Computed values

* Co5Ga3GeSi (No. 63): GGA-PBE lattice constant a 3.830 Å, lattice parameter b 12.07 Å, c 11.02 Å
* HfS3 (P21/m), +3% biaxial strain in the (001) plane: LDA (remark: doubtful) hole conductivity effective mass (directional harmonic mean) 0.962 m₀
* TaW3S8 (No. 25): rev-vdW-DF2 volume 18 A^3/atom
* KLi6BiO6 (No. 166), uniaxial [1-100] strain of +1%: GGA-PBE volume 11 A^3/atom; vs observed: unstrained KLi6BiO6 (R-3m): volume 10.65 Å³/atom (293 K, diffraction)
* aluminum antimonide, two-dimensional crystal, in-plane uniaxial ε = -1.5%, ⊥ shortest lattice translation: GGA-PBEsol work function Φ 4.2 eV
* TaWMo2C4 (No. 187), uniaxial [1-100] strain of +1.5%: GGA-PBEsol lattice constant a 3.632 Å, c 8.581 Å, ρ 10.39 g/cc, mean nearest-neighbor separation 2.080 Å, shortest center-to-vertex distance in the Mo coordination polyhedron 2.079 Å, distance from Mo to its farthest first-shell neighbor 2.165 Å
* rock-salt CsH (Fm-3m): GGA-PBEsol (remark: without LO-TO splitting) highest Γ-point phonon frequency 402 cm-1
* ordered Mg0.5Zn0.5O (No. 160): PET-OMAD-S (machine-learned potential) K_0 129 GPa
* B2Te5 (I4/m): AM05 hole conductivity effective mass (directional harmonic mean) 0.313 m₀
* SnSc2Te4 (No. 166): HSE06 theoretical direct band gap 1.343 eV
* ordered W0.5Mo0.5Se2, two-dimensional crystal, in-plane uniaxial ε = +2.25%, ⊥ shortest lattice translation: Stillinger-Weber (force field) minimum optical phonon frequency ω_min at the Γ point (imaginary modes negative) 120.3 cm-1
* Cu3PTe4 (No. 121), (100) plane strained biaxially by -2%: GGA-PBEsol theoretical VBM–CBM gap 0.0 eV
* Ba2ZrPbO6 (No. 123): HSEsol theoretical direct band gap 1.784 eV
* cubic STO (No. 221), uniaxial strain ∥ [111]: +1.6%, transverse dimensions constant: GGA-PBEsol (remark: doubtful) minimum optical phonon frequency ω_min at the Γ point (imaginary modes negative) -123.1 cm-1
* octalithium stannate (No. 148), at 9 GPa: GGA-PBEsol (remark: doubtful) hole conductivity effective mass (directional harmonic mean) 1.862 m₀
* MgCoO2 (No. 26): GGA-PBEsol volume 12 A^3/atom
* PbSnF2Br2 (P4mm): HSE06@PBE theoretical direct band gap 3.151 eV
* CaMg2I6, two-dimensional crystal: r²SCAN IP 6.7 eV
* Ta2SbVO10 (Pm): LDA lattice constant a 6.100 Å, lattice parameter b 3.707 Å, c 7.133 Å, ρ 7.169 g/cc, mean nearest-neighbor separation 1.885 Å, lattice angle β of the conventional cell 94.14 deg
* SbGa2P2As (No. 44), (100) plane strained biaxially by -3%: GGA-PBEsol DOS near E_F (about ±0.2 eV) 0.189 states/eV per atom
* Sr3Ti2PbO9 (No. 123): MACE-MPA-0 (machine-learned potential) minimum optical phonon frequency ω_min at the Γ point (imaginary modes negative) -216.5 cm-1
* 2H-aluminum nitride: LAK theoretical VBM–CBM gap 5.4 eV; vs observed: band gap 6.1 eV (wurtzite, 0 K)
* Mg3CdZn4O8 (No. 6): GGA-PBEsol (remark: doubtful: it includes the strain energy of another functional's geometry) E_f -1.9 eV/atom
* Zr2WVSe8, two-dimensional crystal: GGA-PBE work function Φ 5.0 eV